PET-OMat-S (machine-learned potential) gives γ-FeNaO2 (started as P41212) (remark: not the ground state) a volume of 15 Å³ per atom. In the lab, FeNaO2 (Pna21) shows a volume of 13.60 Å³/atom (diffraction). GGA-PBEsol predicts that Mg3CdS3Te (P3m1) has a volume of 25 Å³ per atom. PET-OMAD-S (machine-learned potential) predicts that GaScN2 (P3m1) has an energy of formation of -1.1 eV per atom. GGA-PBEsol predicts that PbCdSSe (R3m) (on the lattice of MgPbSSe) (remark: without LO-TO splitting) has a top optical phonon of 217 cm⁻¹.